We ran r2SCAN on Ba2Zn7Cd [P-4m2] and found that its average volume per atom is 22.8 Å³/atom. When ordered PbZnSe0.5Te1.5 [P3m1] is calculated with SevenNet-0+D3(BJ) (machine-learned potential), the average volume per atom is 34.3 Å³/atom. We ran PBEsol on MgCo6GaC2 [Fm-3m] (+3% uniaxial strain along [111]) and found that its average volume per atom is 10.3 Å³/atom. When Ce2O2Cl5 [Cmmm] (-2.25% biaxial strain in the (010) plane) is calculated with r²SCAN+D3(BJ)-ATM, the average volume per atom is 25.8 Å³/atom. When ordered K0.75Rb0.25Cl2F [I4/mmm] is calculated with HSE06, the average volume per atom is 26.0 Å³/atom. When HgZn6Se7 [R3m] is calculated with HSE06, the average volume per atom is 24.0 Å³/atom. We ran MACE-MPA-0 (machine-learned potential) on MgLaZn2In [C2] and found that its average volume per atom is 23.0 Å³/atom. We ran PBEsol on MnB4 [Immm] and found that its average volume per atom is 7.2 Å³/atom. When MnB4 (C2/m) is measured, the volume is 7.33 Å³/atom (diffraction).